With DFT (r2SCAN), we obtain for TaVS5 (I4mm) (at 4 GPa) a mean atomic volume of 29.2 A^3/atom.
With DFT (LDA), we obtain for PbZrO3 (Amm2) a mean atomic volume of 14.1 A^3/atom. Experiment gives PbZrO3 (Amm2) a volume of 14.36 Å³/atom (diffraction).